When GeAsH [P3m1] is calculated with DFT-PBEsol, the calculated band gap is 1.38 eV. When YbZrO3 [R3c] is calculated with DFT (r2SCAN), the calculated band gap is 0.60 eV. When ilmenite-type magnesium metastannate is calculated with DFT (r2SCAN), the calculated band gap is 3.54 eV. In the lab, MgSnO3 (phase not stated) shows an optical gap of 3.38 eV (film, direct allowed, spray-deposited from 1:1 Mg:Sn solution, annealed at 500 C, Tauc plot). We ran hybrid DFT (HSE06) on GaScBr$_{6}$ [P312] and found that its calculated band gap is 3.32 eV. When In$_{5}$LiTe$_{8}$ [P-42m] is calculated with hybrid DFT (HSE06), the calculated band gap is 1.38 eV. When Au$_{2}$ZnO$_{4}$ [C2/c] is calculated with hybrid DFT (HSE06), the calculated band gap is 2.71 eV. When Sb$_{3}$AsO$_{2}$S$_{4}$ [P1] is calculated with DD-r2SCANH with spin-orbit coupling, the calculated band gap is 1.50 eV. When GeTe [Pnma] is calculated with hybrid DFT (HSE06), the calculated band gap is 0.64 eV. Experiment gives GeTe (R3m) an optical gap of 0.8 eV (crystalline, approximate absorption edge, probably Burstein-shifted above the true gap). When cadmium carbodiimide [R-3m] is calculated with DD-RSH-CAM with spin-orbit coupling, the calculated band gap is 4.57 eV. We ran hybrid DFT (HSE06) on tellurium(VI) oxide [Pnma] and found that its calculated band gap is 2.86 eV. In experiments on TeO3 (VF3-type rhombohedral (phase I, beta-TeO3), R-3c), the band gap is 3.25 eV (powder). When ZrRb$_{2}$Br$_{6}$ [Fm-3m] is calculated with DD-r2SCANH with spin-orbit coupling, the calculated band gap is 4.95 eV. We ran GW (G0W0 from r2SCAN) on lanthanum diarsenide [Cc] (start: r²SCAN) and found that its calculated band gap is 1.10 eV. We ran r2SCAN+rVV10 on HfNaSe$_{2}$ [R-3m] and found that its calculated band gap is 0.00 eV. We ran DFT (r2SCAN) on silicon dioxide [Fd-3m] and found that its calculated band gap is 6.05 eV. Experimentally, SiO2 (amorphous, fused silica) has a band gap of 9.0 eV (298 K). We ran hybrid DFT (HSE06) on SnF$_{3}$ [I4/mmm] and found that its calculated band gap is 2.02 eV. We ran hybrid DFT (HSE06) on Ta$_{2}$SrCl$_{12}$ [P4/nbm] and found that its calculated band gap is 3.47 eV. We ran DD-r2SCANH with spin-orbit coupling on Al$_{2}$InNaTe$_{4}$ [I422] and found that its calculated band gap is 2.35 eV. When CoAlF₆ [R-3, no. 148] (NM calculation) is calculated with DFT (r2SCAN), the calculated band gap is 2.32 eV. We ran hybrid DFT (HSE06) on CsNaZrTe3 [Cmcm] and found that its calculated band gap is 0.70 eV. When AlB2-type yttrium diboride is calculated with DFT (r2SCAN), the calculated band gap is 0.00 eV. Experimentally, it has a band gap of 0 eV (metallic, no gap). We ran DFT (r2SCAN) on Hg$_{2}$Mg$_{7}$Ca$_{2}$ [Ibam] and found that its calculated band gap is 0.00 eV. When Sr3Hf3O6(BO3)2 [P-62m] is calculated with hybrid DFT (HSE06), the calculated band gap is 5.21 eV. We ran hybrid DFT (HSE06) on ordered AsTeI$_{0.5}$Br$_{0.5}$ [P3m1] and found that its calculated band gap is 1.19 eV. We ran hybrid DFT (HSE06) on WNbInO$_{6}$ [Imma] and found that its calculated band gap is 3.29 eV. When AlAgI$_{4}$ [Cmcm] is calculated with hybrid DFT (HSE06), the calculated band gap is 2.73 eV. We ran hybrid DFT (HSE06) on CuLuO$_{2}$ [R-3m] and found that its calculated band gap is 3.91 eV. When WOSCl$_{6}$ [C2] is calculated with hybrid DFT (HSE06), the calculated band gap is 1.34 eV. When PtRb$_{2}$O [P4/mmm] is calculated with hybrid DFT (HSE06), the calculated band gap is 0.09 eV. When AlTaNi$_{2}$ [Fm-3m] is calculated with DFT (r2SCAN), the calculated band gap is 0.00 eV. As measured, AlTaNi2 (Fm-3m) has a band gap of 0 eV (Heusler, a metal, no gap). When thallium tetracyanoborate [I-4m2] is calculated with hybrid DFT (HSE06), the calculated band gap is 6.51 eV. When Ac$_{4}$O$_{5}$Te [P-3m1] is calculated with hybrid DFT (HSE06), the calculated band gap is 1.92 eV. We ran r2SCAN+rVV10 on RbTl3IBr3 [Pm-3m] and found that its calculated band gap is 2.53 eV.